cubic perovskite potassium magnesium hydride, Ba-on-K substitution (Ba<sub>K</sub>), 1/8 substitution; optB88-vdW (remark: doubtful); total spin magnetic moment of the cell 0.333 Bohr magnetons; maximum spin magnetic moment on a single atom 0.024 Bohr magnetons
(110) rock-salt indium mononitride surface, film thickness 9.8 Å; PET-OMat-S (machine-learned potential); surface formation energy 1.38 J/m²
tetragonal CoPdNi (I4mm); EAM (force field); average volume per atom 12.5 Å^3/atom
trigonal W<sub>2</sub>Mo<sub>2</sub>S<sub>7</sub>Te (P3m1), N-on-S substitution (N<sub>S</sub>) (site 1 of 7), 1/21 substitution; r2SCAN+rVV10; substitution energy 2.00 eV
tetragonal Li<sub>3</sub>TlTe<sub>2</sub>Se (P4/mmm); revPBE; bulk modulus B<sub>0</sub> 26 GPa
(11-20) rhombohedral Cd<sub>2</sub>PCl surface (R3m), film thickness 8.6 Å; r2SCAN+D4; surface formation energy 0.32 J/m²
In (Fm-3m); PBE+D3(BJ); Drude plasma energy ħω_p averaged over directions 10.54 eV; direction-averaged resistivity scaling figure of merit (ρ<sub>0λ</sub>) 6.985 10⁻¹⁶ Ω m²; vs experiment: In (I4/mmm): plasma energy = 10.9 eV (unrestricted Drude plus two-Lorentz fit)
Hf2ZrSi3N8 (P1); GGA-PBEsol; computed maximum bandgap in the neighbourhood of the Fermi energy 2.598 eV; computed electronic gap between occupied and empty levels 2.598 eV
WMoSe2Te2 (P-6m2), under -0.75% of biaxial strain in the (0001) plane (on the ordered crystal's own axes); HSE03; computed maximum bandgap in the neighbourhood of the Fermi energy 0.706 eV; computed electronic gap between occupied and empty levels 0.706 eV
tetragonal Fe<sub>2</sub>Co<sub>3</sub>Cu<sub>3</sub> (P4mm), neutral Fe monovacancy (V<sub>Fe</sub>) (next to 4 Co and 8 Cu), 32-atom supercell, elemental reference states; GGA-PBEsol; defect formation enthalpy ΔH<sub>f</sub> 1.54 eV
triclinic SiPCl (P1), Se-on-Cl substitution (Se<sub>Cl</sub>), 1/10 substitution; PBE+D3(BJ); unit-cell edge length a 5.517 Å; cell length b 5.571 Å; c-axis lattice parameter 6.152 Å; average nearest-neighbor distance at the doped site 2.277 Å; atomic volume change ΔΩ/Ω<sub>0</sub> -2.997 %
(11-20) rhombohedral PdCoOSe surface (R3m), film thickness 6.3 Å; PET-MAD-S 1.6 (machine-learned potential); surface formation energy 0.85 J/m²
Hf3SnGe2Si2O16 (C2); SevenNet-l3i5 (machine-learned potential); enthalpy of formation -2.58 eV/atom
WIrO4 (Cmmm), (100) surface, 13.1 Å film; GGA-PBEsol; surface formation energy 1.80 J/m²
WSeTe, sheet; GGA-PBE (remark: doubtful); EA 3.24 eV
Li<sub>2</sub>ReCl<sub>6</sub>, sheet; GGA-PBE; EA 5.30 eV
(001) orthorhombic WMo<sub>2</sub>Si<sub>6</sub> surface (C222), film thickness 13.1 Å; LDA; surface formation energy 2.27 J/m²
cubic Ag<sub>3</sub>Pt (Pm-3m); GGA-PBEsol; electronic density of states near the Fermi level (within about 0.4 eV) 0.306 states/eV per atom; Drude plasma energy ħω_p averaged over directions 7.103 eV; direction-averaged resistivity scaling figure of merit (ρ<sub>0λ</sub>) 9.445 10⁻¹⁶ Ω m²; enthalpy of mixing ΔH<sub>mix</sub> with respect to pure Fm-3m platinum and Fm-3m silver 15.89 meV/atom
monoclinic HfSn<sub>4</sub>S<sub>10</sub> (C2/m); MACE-MPA-0+D3(BJ) (machine-learned potential); average volume per atom 22.1 Å^3/atom
CsRbHfF6 (P3m1); GGA-PBE; bulk modulus B<sub>0</sub> 20 GPa
tetragonal HfZr<sub>3</sub>O<sub>8</sub> (I-42m), Nb-on-Zr substitution (Nb<sub>Zr</sub>) (site 1 of 2), 1/12 substitution; r²SCAN (remark: doubtful: differences from other cells or methods may come from unequal k-meshes, smearings or other settings); maximum spin magnetic moment on a single atom 0.466 Bohr magnetons
(11-20) trigonal CdZnSSe surface (P3m1), film thickness 6.2 Å; HSE06@PBE; computed energy gap 2.94 eV; vs experiment: Cd0.5Zn0.5S0.5Se0.5 (wurtzite, P63mc): band gap = 2.45 eV (film, 300 K, optical transmission)
monoclinic Hf<sub>2</sub>ZrSSe<sub>5</sub> (Cm); r2SCAN+D3(BJ); average volume per atom 24.8 Å^3/atom
monoclinic TaVSb<sub>2</sub>O<sub>10</sub> (Cm); GGA-PBEsol; hole effective mass (harmonic mean over directions) 2.140 m0
(100) MnP-type iridium monosilicide surface (Pnma), film thickness 5.5 Å; GGA-PBEsol; surface formation energy 2.84 J/m²
monoclinic W<sub>4</sub>S<sub>3</sub>Se<sub>5</sub> (Pm), neutral S-on-W antisite defect (S<sub>W</sub>) (site 2 of 4), 24-atom host supercell; PBEsol0; computed electronic gap between occupied and empty levels 0.985 eV
tetragonal diiron arsenide (Fe<sub>2</sub>As) (P4/nmm), (100) face, film thickness 3.6 Å; WC (remark: doubtful: it includes the strain energy of another functional's geometry); surface formation energy 1.89 J/m²
(11-20) rhombohedral Ga<sub>2</sub>Al<sub>2</sub>Sb<sub>3</sub>As surface (R3m), film thickness 10.8 Å; GGA-PBE; surface formation energy 0.47 J/m²
PtNi2Cu2Al5 (P3m1), (11-20) surface, 6.0 Å film; LDA; surface formation energy 1.71 J/m²
Sc<sub>2</sub>SeTe<sub>2</sub>, Ge-on-Sc substitution (Ge<sub>Sc</sub>) (3-fold site) in a sheet, 25% Ge-doped; GGA-PBEsol (remark: doubtful); work function 5.58 eV
monoclinic Y<sub>2</sub>TaNbO<sub>8</sub> (C2), neutral O monovacancy (V<sub>O</sub>) (site 4 of 4), 24-atom host supercell; GGA-PBE; largest displacement magnitude among host-lattice atoms 0.243 Å
tetragonal SrCaPb<sub>2</sub>Ti<sub>4</sub>O<sub>12</sub> (I4/mmm); r²SCAN; highest zone-center phonon frequency of the computed cell 836.3 cm-1